First-principles data

tetragonal PdPb₂ (I4/mcm, no. 140), neutral v_Pb center, 24 atoms per supercell / DFT-PBE / density of states within about 0.4 eV of the Fermi level: 0.475 states/eV per atom
tetragonal ordered ZnS₀.₈Se₀.₂ (I4̄, no. 82), neutral v_Zn center (next to 3 S and 1 Se), relative to the pure elements, supercell of 30 atoms / PET-OMat-S+D3(BJ) (machine-learned potential) / defect formation energy: 3.87 eV
rhombohedral ordered Ga₀.₅Al₀.₅Sb (112̄0) surface (R3m, no. 160), 8.8 Å thick / DFT-PBE / ionization potential: 4.72 eV
Sr4Bi2O (I4/mmm), (100) surface, 10.1 Å film / DFT-PBEsol / electron affinity: 1.85 eV
tetragonal ordered PbTe₀.₅Se₀.₅ (P4/mmm, no. 123) / GFN1-xTB (tight binding) / energy of mixing from PbSe and PbTe in the Fm-3m structure: 54.50 meV/atom
triclinic MgZn₃Si₄N₈ (P1, no. 1) / DFT-PBE / mean electron mass: 0.33 electron masses
rhombohedral ordered Zr₀.₅Ti₀.₅N (R3̄m, no. 166), neutral v_Zr center, relative to the pure elements, supercell of 32 atoms / PET-OMat-S (machine-learned potential) / defect formation energy: 2.85 eV
trigonal titanium(IV) oxide (TiO₂) (P3₁21, no. 152) / DFT-PBEsol / highest zone-centre vibration of the computed cell: 975.2 cm⁻¹
monoclinic ordered GeS₀.₅Te₀.₅ (010) surface (Cm, no. 8), 9.9 Å thick / DFT (LDA) / ionization potential: 4.91 eV
C11b tungsten silicide / DFT-PBEsol / energy of formation: -0.44 eV per atom [measured: formation enthalpy = -22.2 kcal/mol (298 K, listed as formation energy)]
zinc-blende carborundum, N_C center, N doping level: 3.7% / DFT-PBE / lattice constant a: 4.370 Å / mean distance from the doped site to its 4 nearest neighbours: 1.923 Å / change in volume per atom: -0.510 %
orthorhombic germanium(II) sulfide, atomically thin sheet, 4L / PBE0@PBE / computed smallest direct gap: 2.590 eV [measured: bulk GeS (Pnma): smallest direct gap = 1.6 eV (single crystal, room-temperature absorption)]
Si (Cmcm) / DFT (LDA) / volume: 19.6 Å³ per atom [measured: Si (Fd-3m): volume = 20.02 Å³/atom (298 K, diffraction)]
cubic FeIrAl₂ (Fm3̄m, no. 225), Zn_Al center, Zn doping level: 25% / SCAN / density of states within about 0.4 eV of the Fermi level: 0.406 states/eV per atom / spin polarisation near the Fermi level: -23.69 % / net spin moment of the cell: 2.559 μB / largest spin moment on one atom: 1.516 μB
monoclinic ordered WSe₀.₅Te₁.₅ (Pm, no. 6), atomically thin sheet, 3L / DFT (r2SCAN) / density of states within about 0.2 eV of the Fermi level: 0.149 states/eV per atom
monoclinic Cd₄MgZn₃Se₃Te₅ (Pm, no. 6) / DFT (r2SCAN) / density: 5.359 g/cm³ / mean distance to the nearest neighbour: 2.610 Å / lattice constant a: 7.626 Å / lattice constant b: 4.384 Å / lattice constant c: 14.54 Å / β of the conventional cell: 99.94 °
rhombohedral MgAl (101̄0) surface (R3̄m, no. 166), 6.1 Å thick / DFT-PBEsol / surface energy: 0.86 J/m²
corundum-type diindium trioxide (0001) surface (R3̄c, no. 167), 4.8 Å thick / PBE+D3(BJ) (remark: doubtful: it includes the strain energy of another functional's geometry) / surface energy: 1.41 J/m²
rock-salt InN (Fm-3m) / DFT (LDA) / longitudinal speed of sound in a polycrystal: 6.191 km/s / transverse speed of sound in a polycrystal: 3.563 km/s / elastic Debye temperature: 507.4 K [measured: InN (P63mc): Debye temperature = 660 K (298 K)]
trigonal AuCuSn₂ (P3̄m1, no. 164) / PET-OMat-S (machine-learned potential) / lowest optical phonon at the zone centre (negative if imaginary): 64.01 cm⁻¹
CaCu2SnSe4 (I-4), Ni substituting for Cu (site 1 of 2), 1 in 8 / DFT-PBEsol / net spin moment of the cell: 1.076 μB / largest spin moment on one atom: 0.672 μB
BaSrH3NSe6 (P-62c) / DFT (r2SCAN) / density: 4.236 g/cm³ / mean distance to the nearest neighbour: 1.903 Å / lattice constant a: 8.485 Å / lattice constant c: 9.001 Å / mean distance from Ba to its 15 nearest neighbours: 3.514 Å / mean distance from Sr to its 15 nearest neighbours: 3.504 Å
trigonal ordered Hg₀.₅Zn₀.₅S (112̄0) surface (P3m1, no. 156), 8.0 Å thick / rev-vdW-DF2 / ionization potential: 6.08 eV
Ru2ZnSi (P4/mmm) / DFT-PBEsol (remark: without LO-TO splitting) / top optical phonon: 333 cm⁻¹
In3Ga2Al3N8 (Pm) / hybrid DFT (HSE06) / computed widest gap near the Fermi level: 2.321 eV / computed gap between filled and empty levels: 2.321 eV
tetragonal ordered Hf₀.₅Zr₀.₅N (001) surface (I4₁/amd, no. 141), 9.0 Å thick / vdW-DF-cx / work function: 1.95 eV
SiGe2N4 (P21/m), (010) surface, 7.6 Å film / DFT-PBEsol / surface energy: 2.36 J/m²
monoclinic ordered Si₀.₅Sn₀.₃₇₅Ge₀.₁₂₅ (Pm, no. 6) / PET-OMAD-S (machine-learned potential) / energy of formation: 0.11 eV per atom
trigonal MnHgSSe (112̄0) surface (P3m1, no. 156), 8.3 Å thick / DFT-PBE / computed band gap: 0.38 eV
tetragonal ordered Hf₀.₅Zr₀.₅O₂ (I4₁/a, no. 88), Cu_Zr center, 1 out of 4 / DFT-PBE / net spin moment of the cell: 1 μB / largest spin moment on one atom: 0.531 μB
rhombohedral InGaSSe (R3m, no. 160) / PBE+D3(BJ) / volume: 25.3 Å³ per atom
InGa3As4 (P-4m2) / HSE06@PBE / computed band gap: 1.07 eV [measured: In0.25Ga0.75As (alloy, F-43m): band gap = 1.18 eV (film, strained on GaAs, optical measurement)]